First-principles data

crystal & symmetry & case & theory & remark & result & experiment \\
\hline
NbTi2TaGe4 & Pmmm, #47 & at 16 gigapascals & DFT (r2SCAN) & - & calculated Eg 0.0 eV & - \\
LiCuHBr & P3m1, #156 & - & optB88-vdW & - & calculated minimum direct energy gap 1.420 eV & - \\
Pb2ScTaS6 & Pmna, #53 & - & DFT-LDA & doubtful: it includes the strain energy of another functional's geometry & E_f -1.0 eV atom⁻¹ & - \\
SrLa2Ni2O7 & I4/mmm, #139 & - & DFT (r2SCAN) & - & magnetization M 0.2 μB/atom & - \\
Ga3InN4 & P3m1 & - & hybrid DFT (HSE06) & - & calculated Eg 1.9 eV & In0.25Ga0.75N (alloy, wurtzite, P63mc): band gap = 2.71 eV (film, spectroscopic ellipsometry) \\
InGaAlSb3 & P3m1, #156 & - & PW91 & - & E_f -0.2 eV atom⁻¹ & - \\
HfNb3S8 & P4/mmm, #123 & at 5 gigapascals & DFT (PBEsol) & - & volume 17 Å3/atom & - \\
TiSiC2 & Cm, #8 & - & DFT (PBE) & - & E_f -0.1 eV atom⁻¹ & - \\
Co3NiTe4 & P2/m & on the lattice of Co3PdTe4 & DFT (PBE) & - & near-Fermi-level density of states (DOS, window half-width ≈ 0.2 eV) 0.881 states/eV per atom; spin polarization near the Fermi level -7.63 %; largest local magnetic moment (spin contribution) 0.883 μ_B & - \\
Pb2HfTiO6 & P4/mmm & at 8 GPa & DFT (PBE) & - & lattice parameter a 4.034 angstrom; unit-cell edge length c 7.973 angstrom; volumetric mass density 9.430 g/cc; average nearest-neighbor distance 2.134 angstrom; shortest O–neighbor distance in the first coordination shell 1.905 angstrom; distance from oxygen to the furthest atom in its first coordination sphere 2.082 angstrom & - \\
V2TaNbO8 & C2/m, #12 & - & DFT-LDA & - & near-Fermi-level density of states (DOS, window half-width ≈ 0.4 eV) 0.576 states/eV per atom; spin polarization near the Fermi level 66.38 %; largest local magnetic moment (spin contribution) 1.438 μ_B & - \\
MnCrP2 & P-6m2, #187 & at 3 gigapascals & DFT (PBEsol) & - & lattice parameter a 3.079 angstrom; unit-cell edge length c 11.40 angstrom; volumetric mass density 5.993 g/cc; average nearest-neighbor distance 2.273 angstrom; mean distance d_avg of the 6 nearest atoms from the Cr site 2.289 angstrom & - \\
SiC & P3m1 & - & PBE+D3(BJ) & doubtful: it includes the strain energy of another functional's geometry & ΔE relative to P63mc 1.00 meV per atom & - \\
Tl2MnCoBr6 & P-3m1, #164 & - & DFT (PBEsol) & - & near-Fermi-level density of states (DOS, window half-width ≈ 0.2 eV) 0.747 states/eV per atom; spin polarization near the Fermi level -65.58 %; largest local magnetic moment (spin contribution) 4.306 μ_B & - \\
FeSi-type cobalt monosilicide & - & (001) plane strained biaxially by +2.4% & DFT (PBEsol) & - & lowest q = 0 optical phonon frequency ν_opt (minus sign if imaginary) 179.0 cm⁻¹ & - \\
Cd5HgSe6 & Cm, #8 & - & Stillinger-Weber (force field) & - & volume 28 Å3/atom & - \\